Computed values

compound; symmetry; system; measured; theory; remark; result
ordered Hf0.5Ti0.5O2 (110); I41md; 4.7 Å film; -; DFT (PBEsol); -; electron affinity 3.99 eV
Ga3Al3N5P; P3m1; substitutional Mg on the Al site (Mg_{Al}) (site 2 of 3), 1 in 9; -; DFT (PBEsol); -; substitution energy 0.58 eV
h-ScN; P63/mmc; -; ScN (rock salt, Fm-3m): band gap = 1.2 eV (ARPES); DFT (PBE); -; "calculated widest gap near the Fermi level 0.459 eV; calculated gap between filled and empty levels 0.459 eV"
zinc-blende InSb; F-43m; (110) surface, 6.9 Å film; ionisation energy = 4.77 eV (single crystal, (110) face, 300 K, p-type, 5e14 cm-3, photoelectric emission); DFT (LDA); -; ionization energy 4.77 eV
tetragonal WSi2 (001); I4/mmm; 7.8 Å film; -; DFT (PBEsol); -; surface energy 2.74 J/m2
CdI2-type MgI2; P-3m1; substitutional S on the I site (S_{I}), 1 in 18; -; r²SCAN+D3(BJ); -; "lattice constant a 4.137 Å; lattice constant c 6.877 Å; mean distance from the doped site to its 3 nearest neighbours 2.528 Å; change in volume per atom -0.931 %"
Hf3ZrCN3 (11-20); R3m; 4.9 Å film; -; PET-OMAD-S (machine-learned potential); -; surface energy 3.23 J/m2
Ni3Sn-type Ti3In (0001); -; 4.7 Å film; -; revPBE; doubtful: it includes the strain energy of another functional's geometry; surface energy 1.59 J/m2
TaMoSe3S; -; sheet; -; DFT (r2SCAN); doubtful; work function 5.70 eV
Sr3AlN3; P63/m; -; -; PET-OMat-S+D3(BJ) (machine-learned potential); -; volume 18.9 Å³/atom
ordered Ge0.3125Si0.6875; Pm; neutral Ge monovacancy (V_{Ge}) (site 2 of 5), 32-atom cell; -; DFT (PBE); -; calculated gap between filled and empty levels 0.000 eV
BiCl2F; P4/mmm; -; -; DFT (PBEsol); doubtful: the cell and its end members may not have kept one structure; energy of mixing from BiF3 and BiCl3 in the Pm-3m structure 2.268 meV/atom
GeSi4; Imma; -; Si0.8Ge0.2 (alloy, amorphous): optical gap = 1.62 eV (film, hydrogenated (a-Si1-xGex:H), glow discharge); mBJ; -; "calculated widest gap near the Fermi level 1.140 eV; calculated gap between filled and empty levels 1.140 eV"
NiAsSe; P213; neutral Ni-on-As antisite defect (Ni_{As}), 24-atom cell; -; DFT (PBE); doubtful; "net spin moment of the cell 0.292 μB; largest spin moment on one atom 0.186 μB"
Ge3Si2C3; P3m1; (11-20) surface, 4.9 Å film; -; SevenNet-l3i5 (machine-learned potential); -; surface energy 0.72 J/m2
HfSiO4 (110); I41/amd; 7.0 Å film; -; DFT (PBEsol); -; "mean distance to the nearest neighbour 1.721 Å; distance between the film's outermost nuclei 6.529 Å; shortest distance between two atoms 1.629 Å"
Ni2AlAs (010); Pmc21; 16.7 Å film; -; DFT (PBE); -; density of states within about 0.2 eV of the Fermi level 0.444 states/eV per atom
SrCd2P2 (0001); P-3m1; 7.3 Å film; -; WC; -; ionization energy 4.28 eV
TaWMo; P3m1; neutral Mo-on-Ta antisite defect (Mo_{Ta}), 27-atom cell, from the pure elements; -; DFT (PBEsol); doubtful: it includes the strain energy of another functional's geometry; formation energy 0.24 eV
bcc Fe; Im-3m; -; saturation moment per atom = 2.2 μB (bcc); RPBE; -; net magnetic moment 2.12 μB/atom
ordered Si0.75Ge0.25; P3m1; -; -; DFT (PBE); -; energy of mixing from Si and Ge in the P63/mmc structure 18.81 meV/atom
BiTe; P-3m1; Sn substituting for Bi (site 1 of 3), 1 in 18; -; PBE+D3(BJ); -; substitution energy -0.02 eV
SnTeSe; -; sheet; -; DFT (PBE); doubtful: the cell and its end members may not have kept one structure; energy of mixing from SnTe2 and SnSe2 as such sheets 8.814 meV/atom
MnBiSbTe4; R3m; -; -; SCAN; -; net magnetic moment 0.71 μB/atom